When GaSiS3 in P-31m is calculated with G0W0 with spin-orbit coupling, the calculated band gap is 2.49 eV. When alpha-AgVO3 (treated as non-magnetic) is calculated with r2SCAN, the calculated band gap is 2.00 eV. When CdSiN2 in I-42d is calculated with HSE06, the calculated band gap is 3.06 eV. When LiSiB in F-43m is calculated with HSE06, the calculated band gap is 0.68 eV. We ran HSEsol on Sr2F5 in C2/m and found that its calculated band gap is 5.60 eV. We ran HSE06 on SrAu2F8 in I422 and found that its calculated band gap is 4.38 eV. We ran G0W0 with spin-orbit coupling on In2GeSiSe6 in P31m and found that its calculated band gap is 1.73 eV. We ran DD-RSH-CAM on Be2PN3 in Cmc21 and found that its calculated band gap is 7.32 eV. When FePt5Ga2 in Cmmm is calculated with r2SCAN, the calculated band gap is 0.00 eV. When Bi2SbTe3 in P-3m1 is calculated with rev-vdW-DF2, the calculated band gap is 0.00 eV. We ran HSE06 on MgZn2S3 in Cmc21 and found that its calculated band gap is 3.84 eV. We ran r2SCAN on Th2Au2Hg in P4/mbm and found that its calculated band gap is 0.00 eV. When RbInTe2 in I4/mcm is calculated with HSE06+D3, the calculated band gap is 1.83 eV. We ran GW (G0W0@r2SCAN) on GaAl3N4 in Pm (start: r²SCAN) and found that its calculated band gap is 5.53 eV. When Al0.75Ga0.25N (alloy, wurtzite, P63mc) is measured, the band gap is 5.25 eV (film, 300 K, deep-UV photoluminescence). When TlNdTe4 in P4/nbm is calculated with HSE06+D3 (remark: 4f levels left out), the calculated band gap is 0.55 eV. When chalcopyrite AgGaTe2 is calculated with DD-r2SCANH with spin-orbit coupling, the calculated band gap is 1.09 eV. Experimentally, AgGaTe2 (I-42d) has a band gap of 1.32 eV. We ran HSE06 on Ag2CdSiO4 in I-4 and found that its calculated band gap is 1.59 eV. We ran r2SCANh on La32PN31 in P4mm and found that its calculated band gap is 0.85 eV. We ran r2SCAN on Zr2IrAl3 in R-3m and found that its calculated band gap is 0.00 eV. When HgCd2S3 in Cc is calculated with G0W0 with spin-orbit coupling, the calculated band gap is 1.60 eV. When X2-Sc2SiO5 is calculated with r2SCAN+rVV10, the calculated band gap is 5.08 eV. We ran r2SCAN on Sr7Mn4O15 in P21/c and found that its calculated band gap is 2.54 eV. When α-RbN3 is calculated with HSE06, the calculated band gap is 5.54 eV. When Na2BeSiO4 in Pca21 is calculated with HSE06, the calculated band gap is 6.56 eV. When Bi2O2(SO3) in Pc is calculated with r2SCAN+rVV10, the calculated band gap is 3.22 eV. When AgHg2AlTe4 in I-42m (start: r²SCAN) is calculated with GW (G0W0@r2SCAN), the calculated band gap is 0.99 eV. When CuHg2AlSe4 in I-4 is calculated with HSE06, the calculated band gap is 0.84 eV. We ran HSE06 on KAgO in I4/mmm and found that its calculated band gap is 2.94 eV. When Ti7MoO8(SO4)8 in P1 is calculated with r2SCAN, the calculated band gap is 0.47 eV. We ran r2SCAN+rVV10 on Sc2O in R-3m and found that its calculated band gap is 0.00 eV. We ran DD-RSH-CAM with spin-orbit coupling on CuGa2AsS2 in I-4m2 and found that its calculated band gap is 1.44 eV. We ran HSE06 on LiSr2Nb3O10 in I-4m2 and found that its calculated band gap is 2.96 eV.